Calculated properties

* sphalerite ZnTe, external pressure of 4 GPa: HSE06@PBE calculated minimum vertical band gap 2.327 eV; vs experimental value: ZnTe (sphalerite, F-43m) at ambient pressure: band gap = 2.2 eV
* LaAgOSe in I4₁md, external pressure of 2 GPa: PBEsol calculated minimum vertical band gap 1.125 eV
* ordered Hf₀.₅Zr₀.₅O₂ in Pmmm: LAK calculated minimum vertical band gap 4.250 eV
* SnGeTe2 in Cm: PBEsol calculated minimum vertical band gap 0.233 eV
* Sb₄Se₃SI₄ in Pm, uniaxially strained by -2% along [100]: PBE+D3(BJ) calculated minimum vertical band gap 1.365 eV
* Al4SbPAs2 in Pm, -1% biaxial strain in the (001) plane: PBE calculated minimum vertical band gap 0.668 eV
* GaSe in P-6m2: GW (G₀W₀@PBE) calculated minimum vertical band gap 1.711 eV; vs experimental value: smallest direct gap = 2.13 eV (10 K, quoted from Cingolani 1988)
* In₅GaN₆ in P3m1: HSE06 calculated minimum vertical band gap 0.733 eV
* Bi₂Te₃ in R-3m: GW (G₀W₀@PBE) calculated minimum vertical band gap 0.469 eV; vs experimental value: smallest direct gap = 0.18 eV
* Ba₂AgO₆I in Fm-3m: r2SCAN calculated minimum vertical band gap 0.261 eV
* 3R-MoS₂, under biaxial strain of +0.75% in the (0001) plane: PBE+D3(BJ) calculated minimum vertical band gap 1.689 eV
* ordered Ge₀.₆₂₅Si₀.₃₇₅ in P3m1, uniaxially strained by -2.4% along [0001]: HSE06 calculated minimum vertical band gap 0.691 eV
* antifluorite Na2S in Fm-3m, +1.6% biaxial strain in the (001) plane: RPBE calculated minimum vertical band gap 2.408 eV
* Bi2Se2Te, sheet: HSE06@PBE calculated minimum vertical band gap 1.773 eV
* diamond cubic Si in Fd-3m: HSE06@PBE calculated minimum vertical band gap 3.283 eV; vs experimental value: smallest direct gap = 3.48 eV
* ordered PbSn₀.₅Ge₀.₅S₂, atomically thin sheet: HSE06@PBE calculated minimum vertical band gap 1.658 eV